DFT results

Compound  Symmetry  Case  Theory  Remark  Result  experimental value
ZrSnO4  Cmmm  -  r2SCAN  -  density ρ 6.05 g cm⁻³; energy relative to competing phases 41 meV per atom; crystal binding energy relative to isolated atoms 6.12 eV atom⁻¹  -
Pb2MnTeO6  Fm-3m  -  r²SCAN+U  -  density ρ 8.66 g cm⁻³; energy relative to competing phases 27 meV per atom  density 8.643 g/cm³ (cubic, single crystal, X-ray density)
Bi3TeS6  P-1  -  r²SCAN+rVV10  -  compression modulus 26 GPa  -
Ba2V3O9  P2_1  -  HSE06  -  magnetic moment 0.00 μB per atom  -
SrTe3O8  P4_2/m  -  r2SCAN  -  ion-clamped dielectric constant (r²SCAN) 4.71  -
Zn4OS3  P-43m  -  DD-r²SCANH with spin-orbit coupling  -  Eg^dir − Eg (DD-r2SCANH) 0.00 eV  -
alpha-MnAs  -  -  OFR2  the magnetic order is undecided  maximum atomic magnetic moment μ_max 3.08 μB; magnetic polarization J 1.13 T; magnitude of the spin polarisation of the Fermi-level density of states 10 %; energetic preference for ferromagnetism over the lowest-lying alternative ordering 4 meV per magnetic atom  ordered moment 3.5 μB (NiAs type, powder, for Mn, 130 K, magnetic form factor extrapolated to zero scattering vector, neutron diffraction), saturation magnetisation 1.09 T (0 K)
Ra8Ga8O19  C2/m  -  HSE06  -  E_f -2.12 eV atom⁻¹  -
Sr2Bi2S5  P-3m1  -  r²SCAN+rVV10  -  density ρ 5.22 g cm⁻³; energy relative to competing phases 57 meV per atom; crystal binding energy relative to isolated atoms 4.00 eV atom⁻¹  -
Ni16P32Se  R3  nonmagnetic calculation  r2SCAN  -  density ρ 4.97 g cm⁻³; crystal binding energy relative to isolated atoms 4.13 eV atom⁻¹; electronic DOS g(EF) 0.223 per eV per atom  -
Hf4ZrC5  I4/m  dilute Cu solute  r2SCAN  -  E_sol(Cu) 1.98 eV; Cu dissolution enthalpy under solute-saturated conditions 2.01 eV; change in supercell volume due to one Cu atom 10.0 Å³; solution enthalpy difference (at saturation minus from the element) 0.03 eV  -
GdCuO3  R-3c  -  HSE06  -  E_f -1.94 eV atom⁻¹  -
Sc5O2  C2/c  -  r²SCAN+rVV10  -  compression modulus 104 GPa  -
Cu3In2GaSe6  C2  Cr substituting for Cu (Cr_Cu)  the study of a defect (r²SCAN, along one configuration coordinate)  -  defect luminescence FWHM at 300 K 0.14 eV  -
HfGe  Pnma  dilute In solute  r2SCAN  -  E_sol(In) 1.21 eV; In dissolution enthalpy under solute-saturated conditions 1.21 eV; change in supercell volume due to one In atom 8.1 Å³  -
orthorhombic SrPbO3  Pnma  -  PBEsol  -  atomic volume 14.7 Å^3/atom  volume 14.54 Å³/atom (diffraction)
(110) Li2SrI4 surface  Cmmm  -  r²SCAN+rVV10  -  γ_surf 0.15 J m-2  -
HfAsTe  Immm  -  r2SCAN  -  minimum swap energy ΔE_swap over pairs of unlike atoms 0.96 eV  -
KAuSe  Cmcm  nonmagnetic calculation  r²SCAN+rVV10  -  density ρ 6.11 g cm⁻³; crystal binding energy relative to isolated atoms 3.28 eV atom⁻¹  -
inverse spinel Zn2SnO4  P4_122  -  r2SCAN  -  atomic volume 11.6 Å^3/atom  -
NdCoC2  Cc  -  r2SCAN  4f moments left out; the magnetic order is undecided  maximum atomic magnetic moment μ_max 0.24 μB; magnetic polarization J 0.00 T; magnitude of the spin polarisation of the Fermi-level density of states 0.00 %; energetic preference for ferromagnetism over the lowest-lying alternative ordering -2 meV per magnetic atom  -
(10-12) 2H-CuCoO2 surface  -  nonmagnetic calculation  PBEsol  -  γ_surf 1.40 J m-2  -
Y2W3O12  C2/c  -  r2SCAN  -  compression modulus 80 GPa  -
Al2HfO5  Cmcm  Cu on Al's site  the study of a defect (r²SCAN, against HSE06's band edges)  -  mid-gap defect formation energy in the most favourable chemical-potential limit -0.32 eV  -
(0001) Zr5In2C3 surface  R-3m  -  r2SCAN  -  γ_surf 1.70 J m-2  -
CaBiTaO5  P21/c  -  HSE06  -  theoretical minimum direct energy gap 3.98 eV; theoretical band-gap energy (incl. SOC) 3.10 eV; density ρ 7.83 g cm⁻³; energy relative to competing phases 50 meV per atom  -
Ag2CdSiS4  I-42m  -  r²SCANh  -  E_f -0.60 eV atom⁻¹  -
SmInO3  Pnma  -  HSE06  4f levels left out  theoretical minimum direct energy gap 4.27 eV; theoretical band-gap energy (incl. SOC) 4.27 eV  optical gap 4.12 eV (powder, diffuse reflectance), band gap 4.12 eV (orthorhombic perovskite, ceramic, diffuse reflectance spectroscopy)
LiBa7W8O32  I-4  -  r2SCAN  the magnetic order is undecided  maximum atomic magnetic moment μ_max 0.07 μB; magnetic polarization J 0.01 T; magnitude of the spin polarisation of the Fermi-level density of states 90 %; energetic preference for ferromagnetism over the lowest-lying alternative ordering 2 meV per magnetic atom  -
LaNb(PO4)2(SO4)  Cc  -  r²SCAN+rVV10  -  atomic volume 15.6 Å^3/atom  -
YScIr3Al  R3m  neutral vacant Y site (Vac_Y)  r2SCAN  -  change in net magnetic moment per vacancy 0.00 μB  -
PbSi7  P-43m  -  r2SCAN  -  E_f 0.17 eV atom⁻¹  -